Simulation summary

When rutile ZnF2 [P42/mnm, #136] (-3% [001] uniaxial strain) is calculated with DFT (PBE), the mean atomic volume is 12.1 Å³/atom. In experiments on unstrained ZnF2 (P42/mnm), the volume is 11.55 Å³/atom (diffraction).
When MnCoAs4 [P2/m, #10] is calculated with SevenNet-0 (machine-learned potential), the mean atomic volume is 15.7 Å³/atom.
We ran DFT (PBEsol) on LiZrZn2 [Fm-3m, #225] (external pressure of 2 GPa) and found that its mean atomic volume is 15.6 Å³/atom.
When PbSnSeTe [P4/mmm, #123] (-1.5% [100] uniaxial strain) is calculated with AM05, the mean atomic volume is 30.1 Å³/atom.
We ran DFT (PBEsol) on GaP and found that its mean atomic volume is 20.2 Å³/atom. When it is measured, the volume is 20.24 Å³/atom (diffraction).
When ordered Sc0.6In0.4N [I4/mmm, #139] is calculated with DFT (PBE), the mean atomic volume is 12.1 Å³/atom.
We ran DFT (PBEsol) on CdMnSeTe [Cm, #8] (+1.5% [100] uniaxial strain) and found that its mean atomic volume is 28.7 Å³/atom.
We ran DFT (r2SCAN) on TiVSi [R3m] and found that its mean atomic volume is 15.6 Å³/atom.
We ran DFT (r2SCAN) on WO3 [Pm-3m] and found that its mean atomic volume is 13.7 Å³/atom. As measured, WO3 (P21/c) has a volume of 13.24 Å³/atom (diffraction).
We ran DFT (PBE) on ordered Si0.5Sn0.5 [Pmma, #51] and found that its mean atomic volume is 27.6 Å³/atom.
When wurtzite GaSb is calculated with DFT (PBEsol), the mean atomic volume is 28.6 Å³/atom.
When hawleyite (CdS) (biaxially strained by -0.75% in the (110) plane) is calculated with Stillinger-Weber (force field), the mean atomic volume is 24.6 Å³/atom. Experimentally, unstrained CdS (F-43m) has a volume of 24.81 Å³/atom (diffraction).
We ran PET-MAD-S 1.6 (machine-learned potential) on TiN and found that its mean atomic volume is 9.5 Å³/atom. In the lab, TiN (Fm-3m) shows a volume of 9.51 Å³/atom (diffraction).
When Sc4InGaN6 [Pm, #6] is calculated with DFT (r2SCAN), the mean atomic volume is 11.3 Å³/atom.
We ran DFT (r2SCAN) on LuYAl2O6 [R32] (at 6 GPa) and found that its mean atomic volume is 9.7 Å³/atom.
We ran PET-OMAD-S (machine-learned potential) on VWN2 [P-6m2] and found that its mean atomic volume is 9.3 Å³/atom.
When Zr3C2N [P-31m, #162] is calculated with PET-OMat-S (machine-learned potential), the mean atomic volume is 12.8 Å³/atom.
We ran DFT (PBEsol) on Mg [Im-3m] and found that its mean atomic volume is 22.5 Å³/atom. As measured, Mg (P63/mmc) has a volume of 23.24 Å³/atom (diffraction).
We ran DFT (PBE) on SnGeSi2O8 [C2, #5] (biaxially strained by -1.5% in the (001) plane) and found that its mean atomic volume is 15.9 Å³/atom.
We ran SevenNet-l3i5 (machine-learned potential) on Mg2InPO2 [I4/mmm] and found that its mean atomic volume is 14.9 Å³/atom.
We ran SevenNet-0 (machine-learned potential) on ordered Ta0.8Nb0.2C [R-3m, #166] (biaxially strained by +2% in the (0001) plane) and found that its mean atomic volume is 11.5 Å³/atom.
When LaScO3 [P3m1, #156] (external pressure of 6 GPa) is calculated with DFT (PBEsol), the mean atomic volume is 13.0 Å³/atom. When LaScO3 (Pnma) at ambient pressure is measured, the volume is 13.31 Å³/atom (diffraction).
When ordered Mg0.5Zn0.5O [P3m1, #156] is calculated with MACE-MPA-0 (machine-learned potential), the mean atomic volume is 12.3 Å³/atom.
When HfTa3C4 [Pm-3m, #221] is calculated with PET-OMat-S (machine-learned potential), the mean atomic volume is 11.5 Å³/atom.
We ran MACE-MPA-0 (machine-learned potential) on Mg2GeO2S2 [Cm, #8] (biaxially strained by -1.2% in the (001) plane) and found that its mean atomic volume is 15.4 Å³/atom.
We ran LAK on Mo and found that its mean atomic volume is 16.3 Å³/atom. Measurements on it find a volume of 15.57 Å³/atom (diffraction).
We ran DFT (PBE) on ordered W0.5Mo0.5O3 [Amm2, #38] (biaxially strained by +2% in the (001) plane) and found that its mean atomic volume is 14.8 Å³/atom.
When Sr2Nb2O7 [Cmc21] (-1.5% biaxial strain in the (100) plane) is calculated with DFT (PBEsol), the mean atomic volume is 13.4 Å³/atom. When unstrained Sr2Nb2O7 (Cmc21) is measured, the volume is 13.58 Å³/atom (diffraction).
We ran PET-OMat-S (machine-learned potential) on bcc K and found that its mean atomic volume is 72.9 Å³/atom. Measurements on it find a volume of 75.62 Å³/atom (diffraction).
We ran MACE-MPA-0 (machine-learned potential) on Ge7SnS4Se4 [Cmmm, #65] and found that its mean atomic volume is 22.2 Å³/atom.
We ran PBE+U on K5CoO4 [Pmn21, #31] and found that its mean atomic volume is 20.0 Å³/atom.
We ran GFN1-xTB (tight binding) on Pb4GeSeTe4 [R3m, #160] (biaxially strained by -1.6% in the (0001) plane) and found that its mean atomic volume is 28.5 Å³/atom.